Computed values

Formula; Space group; System; Functional; Remark; Volume [Å³/atom]; experimental value
indium gallium tungsten oxide (In3Ga3WO12); R3; -1% equibiaxial strain in (0001); PET-OMat-S (machine-learned potential); -; 11.7; -
ruthenium sulfide (RuS2); Pnnm; -; DFT (PBEsol); -; 15.0; RuS2 (Pa-3): volume = 14.72 Å³/atom (diffraction)
magnesium cobalt oxide (Mg3Co5O8); P3m1; -; DFT (PBEsol); not the ground state; 11.4; -
AgCu4 intermetallic; C2/m; +2% equibiaxial strain in (100); MACE-MPA-0 (machine-learned potential); -; 13.4; -
titanium aluminum carbide (Ti3AlC); Pm-3m; -; rSCAN; -; 14.4; -
PbSiGe6; Amm2; uniaxial strain ε = -1.6% along [010]; DFT (PBEsol); -; 24.9; -
zirconium tantalum carbide (ZrTa4C5); C2/m; +0.8% equibiaxial strain in (001); r2SCAN meta-GGA; -; 11.6; -
delafossite InCuO2; -; 1.5 GPa; DFT (PBEsol); -; 13.5; InCuO2 (R-3m) at ambient pressure: volume = 13.60 Å³/atom (diffraction)
ScInN2; C2/m; -; DFT-LDA; -; 11.6; -
sodium calcium bismuth selenide (Na3CaBiSe4); P-43m; -; SevenNet-l3i5 (machine-learned potential); -; 32.9; -
potassium barium iodide (KBaI3); P4/mbm; -; r2SCAN meta-GGA; -; 55.0; -
MgAg intermetallic; R-3m; -3% equibiaxial strain in (0001); DFT-LDA; -; 16.7; unstrained MgAg (Pm-3m): volume = 18.00 Å³/atom (diffraction)
thortveitite-type Zn2V2O7; -; +1% equibiaxial strain in (010); DFT (PBEsol); -; 12.1; unstrained Zn2V2O7 (C2/m): volume = 12.71 Å³/atom (diffraction)
Au5Ag2; R-3m; +1.5% biaxial strain in the (0001) plane; PET-OMAD-S (machine-learned potential); -; 17.0; -
hafnium tungsten molybdenum nitride (HfWMo2N4); P2/m; +1% equibiaxial strain in (100); SevenNet-l3i5 (machine-learned potential); -; 10.7; -
AgGaO2; Cmmm; -; SevenNet-l3i5 (machine-learned potential); -; 15.2; AgGaO2 (Pna21): volume = 13.59 Å³/atom (293 K, diffraction)